formula  symmetry  system  theory  result  expt.
TaPdNi2  P4/mmm  -  r2SCAN meta-GGA  C44 126.6 GPa  -
PbZnTe2  P4/mmm  -  MACE-MPA-0 (machine-learned potential)  C44 12.91 GPa; Poisson's ratio (Hill) 0.311; longitudinal wave velocity of the polycrystalline aggregate 2.957 km s⁻¹; transverse wave speed cT in a polycrystalline solid 1.550 km s⁻¹; elastic-constant Debye temperature TD 165.2 K  -
Hg3S2Se  R3m  -  MACE-MPA-0 (machine-learned potential)  C44 11.34 GPa; Poisson's ratio (Hill) 0.362; longitudinal wave velocity of the polycrystalline aggregate 2.936 km s⁻¹; transverse wave speed cT in a polycrystalline solid 1.365 km s⁻¹; elastic-constant Debye temperature TD 150.0 K  -
Ti2Fe2RhNiAl2  P-4m2  -  PET-OMat-S (machine-learned potential)  C44 104.5 GPa; Poisson's ratio (Hill) 0.284; longitudinal wave velocity of the polycrystalline aggregate 6.650 km s⁻¹; transverse wave speed cT in a polycrystalline solid 3.651 km s⁻¹; elastic-constant Debye temperature TD 516.6 K  -
Co3Cu2AgSb6  R-3  -  PET-OMat-S (machine-learned potential)  C44 38.17 GPa; Poisson's ratio (Hill) 0.327; longitudinal wave velocity of the polycrystalline aggregate 4.104 km s⁻¹; transverse wave speed cT in a polycrystalline solid 2.080 km s⁻¹; elastic-constant Debye temperature TD 260.0 K  -
Ta3Ti5  R32  -  MACE-MPA-0 (machine-learned potential)  C44 39.49 GPa; Poisson's ratio (Hill) 0.404; longitudinal wave velocity of the polycrystalline aggregate 4.236 km s⁻¹; transverse wave speed cT in a polycrystalline solid 1.700 km s⁻¹; elastic-constant Debye temperature TD 219.7 K  -
AlSnSb  P-3m1  -  MACE-MPA-0 (machine-learned potential)  C44 7.99 GPa; Poisson's ratio (Hill) 0.378; theoretical Vickers hardness (Hv, empirical model) 1.766 GPa; longitudinal wave velocity of the polycrystalline aggregate 3.612 km s⁻¹; transverse wave speed cT in a polycrystalline solid 1.601 km s⁻¹; elastic-constant Debye temperature TD 168.7 K  -
TaCo4Al5  P4/mmm  -  MACE-MPA-0 (machine-learned potential)  C44 136.7 GPa; Poisson's ratio (Hill) 0.269; longitudinal wave velocity of the polycrystalline aggregate 6.683 km s⁻¹; transverse wave speed cT in a polycrystalline solid 3.758 km s⁻¹; elastic-constant Debye temperature TD 535.5 K  -
RuGa2  P4/mmm  -  MACE-MPA-0 (machine-learned potential)  C44 28.12 GPa; Poisson's ratio (Hill) 0.324; longitudinal wave velocity of the polycrystalline aggregate 4.556 km s⁻¹; transverse wave speed cT in a polycrystalline solid 2.324 km s⁻¹; elastic-constant Debye temperature TD 303.2 K  RuGa2 (orthorhombic TiSi2 type, Fddd): Debye temperature 450 K (ceramic, from elastic constants, ultrasonic pulse echo)
Pd2InTe  P-6m2  -  MACE-MPA-0 (machine-learned potential)  C44 34.95 GPa; Poisson's ratio (Hill) 0.381; longitudinal wave velocity of the polycrystalline aggregate 3.405 km s⁻¹; transverse wave speed cT in a polycrystalline solid 1.494 km s⁻¹; elastic-constant Debye temperature TD 180.9 K  -
KTlZn2P2  P-3m1  on the lattice of RbTlZn2P2  PET-OMat-S (machine-learned potential)  C44 9.61 GPa; Poisson's ratio (Hill) 0.262; longitudinal wave velocity of the polycrystalline aggregate 3.514 km s⁻¹; transverse wave speed cT in a polycrystalline solid 1.995 km s⁻¹; elastic-constant Debye temperature TD 223.8 K  -
Cd6HgS3Te4  R3m  -  PET-MAD-S 1.6 (machine-learned potential)  C44 12.17 GPa; Poisson's ratio (Hill) 0.359; longitudinal wave velocity of the polycrystalline aggregate 3.319 km s⁻¹; transverse wave speed cT in a polycrystalline solid 1.555 km s⁻¹; elastic-constant Debye temperature TD 166.4 K  -